DFT results

When VS3 (No. 63) (under 1 GPa pressure) is calculated with MS-B86bl, the computed energy gap is 0.00 eV.
We ran PBEsol0 on brownmillerite Ca2Al2O5 (under 4 GPa pressure) and found that its computed energy gap is 6.06 eV.
We ran HSE06+D3 on As4SO7 (No. 2) (with the lattice vectors of P4SO7) and found that its computed energy gap is 4.14 eV.
When RbRuS2 (No. 15) (under 6 GPa pressure) is calculated with HSE06, the computed energy gap is 0.00 eV.
When Ge5MgSe4Te2 (Pmm2) is calculated with r²SCAN, the computed energy gap is 0.00 eV.
When LaInSe3 (No. 160) is calculated with HSE06+D3(BJ), the computed energy gap is 1.30 eV.
We ran DD-PBE0 on Ag2SnCl6 (No. 148) and found that its computed energy gap is 4.00 eV.
When Mg4SnSiO8 (P3m1) (+1% uniaxial strain along [1-100]) is calculated with HSE06, the computed energy gap is 4.78 eV.
Experimentally, Na3PS4 (P-421c) has a band gap of 4.05 eV (powder, UV-vis diffuse reflectance). We ran PBEsol on Na3PS4 (No. 31) and found that its computed energy gap is 2.82 eV.
We ran r2SCAN0 on CdZnGeSe4 (No. 82) (biaxial ε∥ = -3%, (001) plane) and found that its computed energy gap is 2.75 eV.
We ran r²SCAN on Na3Ag3As2 (No. 166) (with the lattice vectors of Na3Ag3Sb2) and found that its computed energy gap is 0.74 eV.
When Ba2CuPd3Zn4 (C222) is calculated with HSE06, the computed energy gap is 0.00 eV.